formula & space group & functional & volume [Å³/atom] & experimental value \\
\hline
tetragonal SeTa$_{2}$ & P4/nmm, tetragonal & optB86b-vdW & 18.9 & volume = 18.67 Å³/atom (diffraction) \\